- tetragonal LiNiP(100) surface (P4/nmm, no. 129), film thickness 3.7 Å: DFT-PBE DOS within ~0.2 eV of EF 0.488 states/eV per atom
- orthorhombic BiPO4 (Cmcm, no. 63): DFT (LDA) theoretical energy gap 3.56 eV [experiment: BiPO4 (P21/c): band gap 4.49 eV (powder, diffuse reflectance)]
- zinc-blende GaSb (F-43m), (110) surface, 17.6 Å film: HSE03 EA 3.89 eV [experiment: electron affinity 4.06 eV (single crystal, (110) face, photoelectric threshold minus gap)]
- cubic MoRu(110) surface (Pm-3m, no. 221), film thickness 8.8 Å: DFT-PBE (remark: doubtful: the cells may differ in a second way, such as a distortion that only some of them made, so their differences needn't come from the stated change) γ_surf 1.48 J/m2
- trigonal NbSi5C6 (P3m1, no. 156): DFT (LDA) DOS within ~0.4 eV of EF 0.202 states/eV per atom
- rhombohedral GeSiC2(11-20) surface (R3m, no. 160), film thickness 6.3 Å: DFT-PBEsol γ_surf 2.02 J/m2
- hexagonal MgSnN2 (P-6m2, no. 187), neutral Li interstitial defect, supercell size: 32 atoms, reference: pure elements: DFT-PBEsol E_form -0.24 eV
- α-GeSe, ultrathin sheet, 2L: DFT (r2SCAN) ionization potential 4.69 eV [experiment: GeSe (orthorhombic (GeS-type, Pnma)): ionisation energy 5.47 eV (photoemission)]
- rhombohedral Na2ClBr (R-3m, no. 166), neutral Na self-interstitial, supercell size: 28 atoms, reference: pure elements: PET-OMat-S (machine-learned potential) E_form 1.60 eV
- C54 TiSi2(001) surface (Fddd, no. 70), film thickness 6.4 Å: DFT-PBE electron work function 3.78 eV [experiment: TiSi2 (Fddd): work function 3.95 eV]
- hexagonal CaIn2As2 (P6_3/mmc, no. 194), neutral Li interstitial defect, supercell size: 30 atoms, reference: pure elements: AM05 (remark: doubtful: it includes the strain energy of another functional's geometry) E_form 0.02 eV
- monoclinic NbS2Cl2 (C2/m, no. 12), neutral Cl vacancy, 30-atom simulation cell: PBE+D3(BJ) net μ_spin per cell 1 μB, maximum local spin moment 0.491 μB
- skutterudite FeSb3, neutral Sb vacancy, 32-atom simulation cell: DFT-PBE maximum host-atom displacement 0.342 Å
- orthorhombic GeSi5 (Cmc2_1, no. 36), neutral Si vacancy (site 5 of 5), 36-atom simulation cell, Ge-rich chemical potentials: DFT (r2SCAN) E_form 3.69 eV
- tetragonal NiCr2O4, Cu atom occupying a Ni lattice site, 1 out of 4: DFT (LDA) DOS within ~0.4 eV of EF 0.538 states/eV per atom, spin polarisation in the vicinity of the Fermi level 94.51 %, net μ_spin per cell 16.99 μB, maximum local spin moment 2.564 μB
- K6BiSbS8 (Cm), Sr substituting for K (site 1 of 4), 16.7% Sr: PBE+D3 theoretical maximum gap around the Fermi energy 1.132 eV, theoretical gap between the highest occupied and lowest unoccupied levels 0.075 eV